SevenNet-0 (machine-learned potential) gives Zn3SeTe2 (Imm2, #44) an E_form of -0.56 eV/atom.
PET-MAD-S 1.6 (machine-learned potential) gives K3BiSbCl9 (P3m1) an E_form of -1.60 eV/atom.
DFT (r2SCAN) gives Na2PdF6 (Fm-3m, #225) an E_form of -2.17 eV/atom.
DFT (PBEsol) gives SrReO3 (P63mc, #186) an E_form of -1.95 eV/atom.
optB88-vdW predicts that cubic perovskite BaHfS3 (remark: doubtful: it includes the strain energy of another functional's geometry) has an E_form of -2.11 eV/atom.
PET-OMAD-S (machine-learned potential) predicts that ordered Cs0.5Rb0.5Au (Fm-3m, #225) has an E_form of -0.13 eV/atom.
DFT (r2SCAN) gives WSiC2 (P63mc, #186) (remark: doubtful: it includes the strain energy of another functional's geometry) an E_form of 0.26 eV/atom.
MACE-MPA-0 (machine-learned potential) predicts that InGa2Al3P6 (Pm) has an E_form of -0.48 eV/atom.
PET-OMAD-S (machine-learned potential) gives ordered Mg0.5Hg0.5S (R3m, #160) an E_form of -0.80 eV/atom.
DFT (PBEsol) predicts that NaLaHf2O6 (I-42m, #121) (remark: doubtful) has an E_form of -3.26 eV/atom.
PET-OMat-S (machine-learned potential) predicts that LiScAuSn (F-43m, #216) has an E_form of -0.53 eV/atom.
DFT (LDA) predicts that Hf2SiN4 (Cc) (remark: doubtful: it includes the strain energy of another functional's geometry) has an E_form of -1.71 eV/atom.
optB88-vdW gives PbHgSTe (P3m1) (remark: doubtful: it includes the strain energy of another functional's geometry) an E_form of -0.16 eV/atom.
DFT (PBE) gives Cr3Mn3Ge2 (P-6m2, #187) an E_form of -0.02 eV/atom.
DFT (r2SCAN) predicts that Hf3SnO8 (P-1, #2) has an E_form of -3.37 eV/atom.
DFT (PBE) predicts that Sr2ZnP2 (Ibam, #72) has an E_form of -0.95 eV/atom.
DFT (PBE) predicts that Li2NaBi (Fm-3m) has an E_form of -0.52 eV/atom.
LAK predicts that SnPbGe2 (P-4m2, #115) has an E_form of 0.13 eV/atom.
DFT (PBE) predicts that Sc2GaN3 (P-3m1, #164) (remark: doubtful: it includes the strain energy of another functional's geometry) has an E_form of -1.25 eV/atom.
AM05 gives NbP (P-6m2, #187) an E_form of -1.09 eV/atom.
DFT (PBEsol) gives FePt (Pm-3m, #221) (remark: not the ground state) an E_form of 0.00 eV/atom. In the lab, FePt (P4/mmm) shows a formation enthalpy of -46 kJ/mol (high-temperature direct synthesis calorimetry).
DFT (PBEsol) gives ordered InP0.4Sb0.6 (R3m, #160) an E_form of -0.07 eV/atom.
DFT (r2SCAN) predicts that Nb2TiMoS8 (Cm, #8) (remark: doubtful: it includes the strain energy of another functional's geometry) has an E_form of -0.92 eV/atom.
SevenNet-l3i5 (machine-learned potential) gives Cd3PAs (P-6m2, #187) an E_form of -0.01 eV/atom.
PET-OMat-S (machine-learned potential) gives InGa2BP4 (P3m1, #156) an E_form of -0.11 eV/atom.
PET-MAD-S 1.6 (machine-learned potential) predicts that Sc2In3GaN6 (Cm) has an E_form of -0.69 eV/atom.
DFT (PBE) gives NbW3Se8 (Pmm2, #25) (remark: doubtful: it includes the strain energy of another functional's geometry) an E_form of -0.62 eV/atom.
PBE+U predicts that FeZn3Si2O8 (P21/c, #14) has an E_form of -2.34 eV/atom.
DFT (PBE) gives In2GaAsSb2 (P3m1) an E_form of -0.16 eV/atom.
PBE+D4 gives Al4Ga4P5As3 (Cm) (remark: doubtful: it includes the strain energy of another functional's geometry) an E_form of -0.45 eV/atom.
PW91 predicts that ordered Al0.75In0.25N (Cmmm, #65) (remark: doubtful: it includes the strain energy of another functional's geometry) has an E_form of -0.72 eV/atom.
DFT (r2SCAN) predicts that CdNi3O4 (Pm-3m, #221) (remark: doubtful: it includes the strain energy of another functional's geometry) has an E_form of -0.98 eV/atom.